Computed values

Calculations on the Pd-Cu compound Pd5Cu2 [C2/m] with GGA-PBE yield a theoretical band-gap energy of 0.00 eV.
Calculations on ordered RuGe0.5Si0.5 [P21] with GGA-PBE yield a G_Hill of 89.95 GPa and an E_VRH of 232.9 GPa.
With HSE, we obtain for the (010) surface of TaNbBi2 [Imm2] (7.8 Å film) (remark: doubtful: the step to a band edge, which was taken from another method's bands, may not hold here) an E_vac − E_F of 4.05 eV.
Calculations on a neutral Mn vacancy in MnGa4 [Im-3m] (30-atom cell) with SCAN yield a density of states within about 0.4 eV of the Fermi energy of 0.398 states/eV per atom, a spin polarization near E_F of 1.31 %, a net magnetic moment of the simulation cell (spin only) of 3.441 μ_B and a max. atomic spin moment m_s of 2.221 μ_B.
Calculations on a neutral Y vacancy in A-type Y2O3 [P-3m1] (under +1% of biaxial strain in the (0001) plane, 30-atom cell, O-rich) with GGA-PBE yield a formation energy E_f of 4.00 eV.
With PBE+D3(BJ), we obtain for AgScP2S6 [P-31c] a theoretical band-gap energy of 1.84 eV.
With GGA-PBEsol, we obtain for the (111) surface of Rh2P [Fm-3m] (15.8 Å film) a surface energy per unit area of 1.83 J m-2.
With GGA-PBEsol, we obtain for a neutral missing As atom (v_{As}) (site 4 of 6) in Ga5BAs6 [P3m1] (48-atom cell, chemical potentials of the pure elements) a formation energy E_f of 1.55 eV.
Calculations on ilmenite-type MgSnO3 [R-3] with GGA-PBE yield a theoretical direct gap E_g,dir of 3.026 eV.
Calculations on an Al dopant on a W site (Al_{W}) (next to 3 S and 3 Se) in W2NbS4Se2 [Cm] (16.7% Al doping) with PBE+D3(BJ) (remark: doubtful: the average over energy may be far from the value at the Fermi level itself, and can even change the other way) yield a density of states within about 0.4 eV of the Fermi energy of 0.331 states/eV per atom.
With MACE-MPA-0 (machine-learned potential), we obtain for beta-Y2Si2O7 [C2/m] a G_Hill of 57.62 GPa and an E_VRH of 151.0 GPa. Measurements on it find a shear modulus of 65 GPa and a Young's modulus of 188 GPa (beta (type C), ceramic, 300 K, nanoindentation).
With optB88-vdW, we obtain for a 2D sheet of PtS2 (platinum sulfide) [P-3m1] (2-layer) a theoretical direct gap E_g,dir of 1.335 eV.
Calculations on ordered InSb0.75P0.25 [P-43m] with MACE-MPA-0+D3(BJ) (machine-learned potential) yield an atomic volume of 32.3 Å³ per atom.
Calculations on B1 HfC with LDA yield an enthalpy of formation of -1.04 eV per atom. When it is measured, the formation enthalpy is -208 kJ/mol (NaCl-type).
Calculations on In4SbP3 [P-43m] with GGA-PBE (remark: doubtful) yield a G_Hill of 19.79 GPa, an E_VRH of 52.63 GPa, a largest normal-mode wavenumber at the simulation cell's Brillouin-zone center of 282.0 cm⁻¹, a ν_VRH of 0.330, a Vickers hardness H_V from an empirical formula of 2.988 GPa and a polycrystalline longitudinal sound velocity of 4.005 km/s.
Calculations on the (010) surface of HfMoAs4 (hafnium molybdenum arsenide) [Cm] (t_film = 10.1 Å) with GGA-PBEsol yield an E_vac − E_F of 4.49 eV.
Calculations on the (001) surface of rock-salt YBi [Fm-3m] (9.5 Å film) with r2SCAN+rVV10 yield an E_vac − E_F of 3.74 eV.
With HSE06@PBE, we obtain for α-AlAgO2(11-20) surface (t_film = 8.6 Å) a CBM depth below vacuum of 3.38 eV.
Calculations on the (110) surface of B2 HfRu [Pm-3m] (11.4 Å film) with GGA-PBEsol yield a mean nearest-neighbour distance of 2.717 Å, a vertical distance between the film's topmost and bottommost nuclei of 9.086 Å and a shortest interatomic distance of 2.630 Å.
With WC, we obtain for the (110) surface of Co-Ni-Cu compound CoNi2Cu [Pmm2] (t_film = 6.0 Å) a density of states within about 0.2 eV of the Fermi energy of 1.246 states/eV per atom, a spin polarization near E_F of -73.11 % and a max. atomic spin moment m_s of 1.773 μ_B.
With revTPSS, we obtain for ordered Hf0.5Zr0.5C [P4/mmm] a density of states within about 0.4 eV of the Fermi energy of 0.155 states/eV per atom.
Calculations on ordered GaP0.8As0.2(010) surface [Cm] (t_film = 7.8 Å) with PBE+D3 (remark: doubtful: it includes the strain energy of another functional's geometry) yield a surface energy per unit area of 0.89 J m-2.
With GGA-PBEsol, we obtain for a Zn dopant on an Al site (Zn_{Al}) (next to 4 Ag, 1 Cu and 1 Ni) in Ni-Ag-Cu-Al compound NiAg2Cu2Al5 [Cm] (1-in-15 replacement) an energy of substitution of 0.28 eV.
With GGA-PBE, we obtain for a neutral N vacancy in Ti2CN [R-3m] (28-atom cell, from the pure elements) a formation energy E_f of 2.31 eV.